Simulation summary

| Compound | Space group | System | Method | Remark | Result | experiment |
|---|---|---|---|---|---|---|
| ordered Ge0.5Sn0.5VC | P3m1, #156 | - | GGA-PBE | - | density of states within about 0.2 eV of the Fermi level 0.942 states/eV per atom | - |
| BiScSTe2 | - | freestanding sheet, +3% biaxial strain in its plane | HSE | doubtful: the step to a band edge, which was taken from another method's bands, may not hold here | calculated band gap 1.37 eV | - |
| ordered ZnZr0.5Ti0.5O3 | C2/m, #12 | +1% biaxial strain in the (001) plane | GGA-PBEsol | doubtful | hole mass (harmonic mean over directions) 1.996 m_e | - |
| BAs | P63/mmc | - | WC | - | density of states within about 0.2 eV of the Fermi level 0.314 states/eV per atom; mean Fermi velocity 11.26 10⁵ m/s; energy relative to the zinc blende structure 958.4 meV/atom | - |
| Pt7Si4 | Imm2, #44 | at 4 GPa | GGA-PBEsol | - | volume 14.3 Å³/atom | - |
| NbW3 | Pm-3m, #221 | on the lattice of NbZn3 | r²SCAN | - | density of states within about 0.2 eV of the Fermi level 1.192 states/eV per atom; mean Fermi velocity 4.146 10⁵ m/s | - |
| BaGaBO3H2 | P63/m, #176 | - | vdW-DF | - | calculated band gap 3.88 eV | - |
| ordered BiIn0.5Ga0.5O3 | P-6m2, #187 | at 1.5 GPa | SCAN | - | hole mass (harmonic mean over directions) 1.314 m_e | - |
| V3ReS8 | Pmm2, #25 | - | GGA-PBE | doubtful: it includes the strain energy of another functional's geometry | energy of formation -0.81 eV/atom | - |
| Ti2WVO8 | Cmmm, #65 | - | GGA-PBEsol | not the ground state | volume 10.5 Å³/atom | - |
| ordered PbGeSe1.5Te1.5 | Cm, #8 | +1.5% uniaxial strain along [010] | PET-OMat-S (machine-learned potential) | - | volume 29.1 Å³/atom | - |
| Al5BP6 | Cm | on the lattice of Ga5BP6 | GGA-PBEsol | - | lowest optical phonon at the zone centre (negative if imaginary) 106.1 cm⁻¹; mean electronic relative permittivity 9.088 | - |
| PtNiGeSi | Pmn21, #31 | +2.25% shear strain between [100] and [010] | GGA-PBEsol | - | density of states at the Fermi level 0.313 states/eV per atom; energy relative to the unstrained cell 1.906 meV/atom; shear stress 1.919 GPa | - |
| Fe3Mn5Pt8 | Amm2 | - | GGA-PBEsol | not the ground state | density of states within about 0.4 eV of the Fermi level 0.885 states/eV per atom; spin polarisation near the Fermi level -10.66 %; largest spin moment on one atom 3.607 μB | - |
| MnNiP2S6 | C2, #5 | -3.6% biaxial strain in the (001) plane | rev-vdW-DF2 | - | calculated band gap 0.15 eV | - |
| HfN | P63/mmc | - | DFT-LDA | doubtful: it includes the strain energy of another functional's geometry | energy of formation -2.09 eV/atom | HfN (B1, Fm-3m): formation enthalpy = -88.2 kcal/mol (298 K) |
| PtPdGeSi | Pmc21, #26 | on the lattice of PtNiGeSi | LAK | - | density of states within about 0.2 eV of the Fermi level 0.228 states/eV per atom | - |
| Hf4In2BO | P-3m1, #164 | - | PET-OMat-S (machine-learned potential) | - | volume 18.2 Å³/atom | - |
| Th2CoN3 | Immm, #71 | - | DFT-LDA | - | density of states within about 0.4 eV of the Fermi level 0.401 states/eV per atom | - |
| AlB2-type titanium diboride | P6/mmm, #191 | at 8 GPa | CHGNet 0.3.0 (machine-learned potential) | - | volume 8.3 Å³/atom | TiB2 (P6/mmm) at ambient pressure: volume = 8.55 Å³/atom (diffraction) |
| Na6Ti2VF18 | P-3m1 | - | PBE+U | - | calculated gap between filled and empty bands at the mesh's k-points, which can be wider than the band gap (0 if under 0.1 eV) 2.17 eV | - |
| zinc-blende cadmium(II) telluride | F-43m, #216 | +1.2% uniaxial strain along [110] | r²SCAN | - | mean electron mass 0.09 m_e | unstrained CdTe (F-43m): electron mass = 0.11 m_e (density-of-states) |
| GaAl6P7 | R3m, #160 | - | revPBE | - | energy of formation -0.62 eV/atom | - |
| Hf3SiO8 | Immm | - | r²SCAN | doubtful | calculated band gap 3.35 eV | - |